DFT results

GLLB-SC run on GeSiN₂O (Cm, No. 8), +3% [010] uniaxial strain, lateral dimensions fixed finished: theoretical smallest direct gap = 5.210 eV
PBEsol run on RbLaTiO₄ (I4mm, No. 107), at the lattice parameters of KLaTiO₄ finished: theoretical smallest direct gap = 1.909 eV
WC run on Al₂SbAs (R3m, No. 160), (0001) biaxial strain, ε = -1.6% finished: theoretical smallest direct gap = 0.357 eV
HSE06@PBE run on BAl5N5P (P3m1), +2.4% uniaxial strain along [0001], other dimensions held finished: theoretical smallest direct gap = 2.123 eV
PBE run on ZnCd3Se4 (P-43m) finished: theoretical smallest direct gap = 0.619 eV
PBE run on YSc2Ga2N5 (Imm2) finished: theoretical smallest direct gap = 1.033 eV
PBE0 run on InAlPAs (Pmm2, No. 25), shear strain of +3% between the [100] and [001] directions finished: theoretical smallest direct gap = 2.509 eV
PBE0 run on Ge2N2O (Cmc21) finished: theoretical smallest direct gap = 4.865 eV
LDA run on alpha-BeO finished: theoretical smallest direct gap = 8.042 eV [experiment: band gap = 10.6 eV]
HSE06@PBE run on CaF₂ (P4₂/mnm, No. 136), (001) biaxial strain, ε = +1.2% finished: theoretical smallest direct gap = 8.911 eV [experiment: unstrained CaF2 (Fm-3m): smallest direct gap = 12.1 eV (far-UV reflectance)]
PBE0 run on Pb₃Ti₂SiO₉ (P4/mmm, No. 123) finished: theoretical smallest direct gap = 2.996 eV
HSE06@PBE run on zinc-blende InP (F4̄3m, No. 216), ε_biax = -4.5% in the (001) plane, all other strains zero finished: theoretical smallest direct gap = 1.599 eV [experiment: unstrained InP (cubic (-43m), F-43m): band gap = 1.35 eV]